First-principles data

Pb2P2Se6 in R-3, temperature: 300 / r2SCAN+rVV10 / lattice thermal conductivity κL in the c direction at room temperature from the phonon BTE with the r2SCAN functional: 0.45 W/(m·K)
ordered Zr0.5Ti0.5Ru2Ge in P4/mmm, temperature: 300 / r2SCAN / lattice thermal conductivity κL in the c direction at room temperature from the phonon BTE with the r2SCAN functional: 16.87 W/(m·K)
ordered RbIn0.5Al0.5Sn2 in P21, temperature: 300 / r2SCAN / lattice thermal conductivity κL in the c direction at room temperature from the phonon BTE with the r2SCAN functional: 0.96 W/(m·K)
Be4GeTe5 in P3m1, temperature: 300 / r2SCAN+rVV10 / lattice thermal conductivity κL in the c direction at room temperature from the phonon BTE with the r2SCAN functional: 2.20 W/(m·K)
AlBAs2 in I-42d, temperature: 300 / r2SCAN / lattice thermal conductivity κL in the c direction at room temperature from the phonon BTE with the r2SCAN functional: 81.37 W/(m·K)
GaAl4P5 in Cmc21, temperature: 300, grain: 20 / r2SCAN+rVV10 / lattice thermal conductivity κL in the c direction at room temperature from the phonon BTE with the r2SCAN functional: 45.08 W/(m·K)
GaSiSe in P-3m1, temperature: 300 / r2SCAN+D4 / lattice thermal conductivity κL in the c direction at room temperature from the phonon BTE with the r2SCAN functional: 1.75 W/(m·K)
GaGe8As in Imm2, temperature: 300 / r2SCAN / lattice thermal conductivity κL in the c direction at room temperature from the phonon BTE with the r2SCAN functional: 40.45 W/(m·K) / κL(isotopically pure)/κL(natural) − 1 (r2SCAN, 300 K): 8.5 %
ZnTe in F-43m, temperature: 300 / r2SCAN / lattice thermal conductivity κL in the c direction at room temperature from the phonon BTE with the r2SCAN functional: 19.07 W/(m·K) [expt.: thermal conductivity = 18 W/(m K) (300 K)]
CsRbTlAsTe3 in P213, temperature: 300 / r2SCAN+rVV10 / lattice thermal conductivity κL in the c direction at room temperature from the phonon BTE with the r2SCAN functional: 0.22 W/(m·K)
LaOs3IrSb12 in R-3, temperature: 300 / r2SCAN / lattice thermal conductivity κL in the c direction at room temperature from the phonon BTE with the r2SCAN functional: 1.95 W/(m·K)
Ba3La(BO3)3 in R-3, temperature: 300 / r2SCAN / lattice thermal conductivity κL in the c direction at room temperature from the phonon BTE with the r2SCAN functional: 0.94 W/(m·K)
w-BN in P63mc, temperature: 300, grain: 20 / r2SCAN+rVV10 / lattice thermal conductivity κL in the c direction at room temperature from the phonon BTE with the r2SCAN functional: 635.34 W/(m·K) [expt.: BN (hexagonal (α-BN), P63/mmc): thermal conductivity = 2.9 W/(m K) (along c)]
AgZnAuSiTe4 in I-4, temperature: 300 / r2SCAN+rVV10 / lattice thermal conductivity κL in the c direction at room temperature from the phonon BTE with the r2SCAN functional: 0.35 W/(m·K)
Na4MgWO6 in C2, temperature: 300 / r2SCAN / lattice thermal conductivity κL in the c direction at room temperature from the phonon BTE with the r2SCAN functional: 3.54 W/(m·K)
Cs2WSe2S2 in Pnma, temperature: 300 / r2SCAN / lattice thermal conductivity κL in the c direction at room temperature from the phonon BTE with the r2SCAN functional: 0.22 W/(m·K)